Simulation summary

tetragonal Li2SrTa2S7 (No. 139), 2 GPa
functional: AM05
remark: doubtful: the average over energy may be far from the value at the Fermi level itself, and can even change the other way
electronic DOS in a window of about ±0.4 eV centered on the Fermi energy: 0.166 states/eV per atom

GaAl2Bi3 (P3m1)
functional: DFT-PBEsol
elastic constant C44: 19.41 GPa

monoclinic NbSnBi (No. 9)
functional: WC
electronic DOS in a window of about ±0.4 eV centered on the Fermi energy: 0.464 states/eV per atom

HfZrCl8 (P2)
functional: PBE0@PBE
computed electronic band gap: 5.98 eV

orthorhombic Zr2NiAuIn (No. 65), applied [001]–[010] shear of +3.6%
functional: DFT-PBEsol
computed electronic band gap: 0.00 eV

zinc-blende AlSb, +3% (001) biaxial strain, out-of-plane dimension fixed
functional: DFT-r2SCAN
energy relative to the unstrained structure: 19.51 meV/atom
avg. in-plane stress (+ = tension): 3.343 GPa

Cd3SiO5 (P4/nmm), -0.5% biaxial strain in the (001) plane
functional: DFT-PBEsol
ε⊥ (normal to the (001) plane): 0.624 %

orthorhombic Ga3PAsSb (No. 44)
functional: r2SCAN+rVV10
hole effective mass (harmonic mean over directions): 0.127 m0

tetragonal Y2AgGa (No. 123), 6 GPa
functional: DFT-PBEsol
electronic DOS in a window of about ±0.2 eV centered on the Fermi energy: 0.644 states/eV per atom
mean Fermi velocity ⟨vF⟩: 3.433 10⁵ m/s

tetragonal LaLuAl2O6 (No. 123)
functional: DFT-PBE
formation energy per atom: -3.19 eV atom⁻¹

orthorhombic Co3NiSi8 (No. 65), +1% isotropic strain within the (001) plane
functional: PET-MAD-S 1.6 (machine-learned potential)
mean atomic volume: 12.7 Å³ per atom

mawbyite (H2PbFe2As2O10), -3% isotropic strain within the (100) plane
functional: WC
net spin moment: 0.51 Bohr magnetons per atom

BaMgC2O6 (R-3m)
functional: DFT-PBEsol
lowest optical phonon frequency at Γ (imaginary shown as negative): -81.05 1/cm
relative permittivity εr (electronic contribution, averaged over directions): 2.862
static refractive index n(0) averaged over directions: 1.692
signed birefringence (nε − nω): -0.202
measured: refractive index = 1.519 (at 589 nm, along c, 298 K, immersion)

monoclinic TaWMo2 (No. 10)
functional: DFT-PBE
electronic DOS in a window of about ±0.2 eV centered on the Fermi energy: 0.413 states/eV per atom
mean Fermi velocity ⟨vF⟩: 7.331 10⁵ m/s

CoRh2O4 (Fd-3m), +2% biaxial strain in the (001) plane
functional: MACE-MPA-0 (machine-learned potential)
mean atomic volume: 11.5 Å³ per atom

tetragonal AgInTe2 (No. 115)
functional: DFT-PBEsol
Voigt–Reuss–Hill shear modulus: 14.03 GPa
E_Hill: 38.10 GPa
ΔE relative to I-42d: 7.98 meV/atom
Hill-averaged Poisson ratio: 0.358
longitudinal wave velocity of the polycrystalline aggregate: 3.250 km s⁻¹
polycrystalline transverse sound velocity: 1.527 km s⁻¹
measured: AgInTe2 (I-42d): longitudinal speed of sound = 3.125 km/s (polycrystal, 295 K, ultrasonic pulse-echo); AgInTe2 (diamond-like, I-42d): transverse speed of sound = 1.516 km/s (ceramic, ultrasonic resonance interference)

ZrTiSn2Te8 (P2/m)
functional: r2SCAN+rVV10
electronic DOS in a window of about ±0.4 eV centered on the Fermi energy: 0.469 states/eV per atom

cubic Mn (No. 229)
functional: CHGNet 0.3.0 (machine-learned potential)
remark: not the ground state
mean atomic volume: 10.9 Å³ per atom
measured: Mn (I-43m): volume = 12.21 Å³/atom (298 K, diffraction)

cubic TaAg3 (No. 221), -1.5% uniaxial strain parallel to [111]
functional: AM05
electronic DOS in a window of about ±0.2 eV centered on the Fermi energy: 1.781 states/eV per atom
σ_uniaxial (tensile > 0): -2.436 GPa

trigonal Mg3SeTe2 (No. 164)
functional: DFT-PBEsol
hole effective mass (harmonic mean over directions): 0.315 m0

Mg2Hg3Zn3S8 (P3m1), on the lattice of Cd2Hg3Zn3S8
functional: DFT-PBE
computed min. direct gap: 0.379 eV

hexagonal NbMnSi (No. 189)
functional: WC
electronic DOS in a window of about ±0.2 eV centered on the Fermi energy: 0.706 states/eV per atom
spin polarization around the Fermi energy: 37.17 %
highest spin magnetic moment among all atomic sites: 0.795 μ_B

Zr2CIn MAX phase (P63/mmc)
functional: DFT-PBE
electronic DOS in a window of about ±0.2 eV centered on the Fermi energy: 0.288 states/eV per atom

monoclinic PtPdCo2Si4 (No. 6)
functional: DFT-PBE
average of the 10 shortest interatomic distances from the Co site: 2.579 Å

B8 BeS
functional: PET-OMAD-S+D3(BJ) (machine-learned potential)
formation energy per atom: -0.78 eV atom⁻¹
measured: BeS (sphalerite, F-43m): formation enthalpy = -56.1 kcal/mol (powder)

trigonal TiSiC2 (No. 156), +2% (0001) biaxial strain, out-of-plane dimension fixed
functional: DFT-r2SCAN
remark: doubtful
electron band mass: 0.94 m0

Ti4CN3 (Cmmm), +1.2% uniaxial strain along [001]
functional: DFT-PBE
lattice parameter a: 6.020 Å
cell length b: 8.530 Å
unit-cell parameter c: 3.053 Å
density ρ: 5.201 g cm⁻³
mean nearest-neighbour distance: 2.128 Å
shortest N–neighbor distance in the first coordination shell: 2.132 Å

hexagonal ordered W0.5Mo0.5S2 (No. 187)
functional: r2SCAN+rVV10
mean atomic volume: 18.1 Å³ per atom

γ-Si3N4
functional: DFT-PBEsol
computed electronic band gap: 3.31 eV
measured: band gap = 5.05 eV (γ, spinel, direct)

tetragonal WRuN (No. 129), +1.2% uniaxial strain parallel to [100]
functional: DFT-PBEsol
electronic DOS in a window of about ±0.2 eV centered on the Fermi energy: 0.693 states/eV per atom
energy relative to the unstrained structure: 2.563 meV/atom
σ_uniaxial (tensile > 0): 5.927 GPa

rhombohedral InAlO3 (No. 167)
functional: DFT-r2SCAN
density ρ: 6.357 g cm⁻³
mean nearest-neighbour distance: 1.940 Å
lattice parameter a: 5.172 Å
unit-cell parameter c: 12.84 Å
average of the 3 shortest interatomic distances from the In site: 2.066 Å

monoclinic Ta2MoReS8 (No. 8)
functional: PBE+D3(BJ)
remark: doubtful
electronic DOS in a window of about ±0.4 eV centered on the Fermi energy: 0.247 states/eV per atom